Simulation summary

Q: What does MACE-MPA-0 (machine-learned potential) give for CoPdCuSn (P3m1) (remark: without LO-TO splitting)?
A: The ω_max(Γ) is 234 1/cm.

When Cs2NiP2S6 (P21/c) is measured, a = 5.957 Å (single crystal, single-crystal X-ray diffraction, on the paper's own axes).
Task: estimate the r2SCAN result for Cs₂NiP₂S₆ (P2₁/c).
Answer: lattice parameter along the a axis 5.956 Å, b-axis lattice constant 12.87 Å and length of lattice vector c 9.473 Å

Q: What does LDA give for a thin film exposing the (001) face of ZrGa₂Al₃ (ca. 12 Å thick, in the ordered crystal's own setting, outermost Al sites occupied by In)?
A: The E_vac − EF is 4.0 eV.

Q: What does MS-PBEl give for an In-for-Mg substitution (site 1 of 2) in Mg₂PbMnO₆ (R3) (1 of 8 replaced) (remark: doubtful: the moment doesn't fit the electron count, so bands are partly filled on this k-mesh)?
A: The cell spin magnetic moment is 11.19 Bohr magnetons and the maximum atom-resolved spin moment is 2.713 Bohr magnetons.

Task: estimate the r2SCAN result for the (11-20) surface of MoRhCo2 (P3m1) (8.0 Å film).
Answer: electronic density of states near the Fermi level (within about 0.2 eV) 0.942 states/eV per atom, spin polarization near the Fermi level -22.61 % and maximum atom-resolved spin moment 2.164 Bohr magnetons

Q: What does PBEsol give for Cr₃Pd₂ (I4/mmm)?
A: The electronic density of states near the Fermi level (within about 0.2 eV) is 0.921 states/eV per atom, the shear modulus (VRH average) is 83.43 GPa, the isotropic Young's modulus in the Voigt–Reuss–Hill (VRH) scheme is 223.8 GPa, the elastic stiffness constant C11 is 405.2 GPa, the elastic stiffness constant C12 is 116.5 GPa and the elastic stiffness constant C13 is 197.9 GPa.

Q: What does r2SCAN give for a neutral O vacancy (site 2 of 4) in ZnTiNb₂O₈ (P2) (periodic cell with 24 atoms)?
A: The cell spin magnetic moment is 2 Bohr magnetons and the maximum atom-resolved spin moment is 0.566 Bohr magnetons.

Q: What does LDA give for the (1 1 0) facet of MgNi₂Al (P4/mmm) (slab thickness = 8.1 Å) (remark: doubtful: it includes the strain energy of another functional's geometry)?
A: The γ_surf is 1.7 J m⁻².

Task: estimate the HSE06 result for the (1 1 0) facet of RhCo (I4₁/amd) (slab thickness = 6.4 Å).
Answer: electronic density of states near the Fermi level (within about 0.2 eV) 0.369 states/eV per atom, spin polarization near the Fermi level -6.23 % and maximum atom-resolved spin moment 2.486 Bohr magnetons

Task: estimate the PBEsol result for the (112̄0) facet of MgSc₄PdCu₂ (R3̄m) (slab thickness = 9.3 Å).
Answer: γ_surf 1.3 J m⁻²

Q: What does optB88-vdW give for the (10-11) surface of HfV6Sn6 (P6/mmm) (8.3 Å film)?
A: The E_vac − EF is 4.5 eV.

Q: What does r2SCAN give for neutral B at an interstitial site in V₄AlSe₈ (F4̄3m) (26-atom cell, μi = μi(pure element)) (remark: doubtful: the cells may be in different spin or electronic states, so their differences needn't come from the stated change)?
A: The formation energy is 1.7 eV.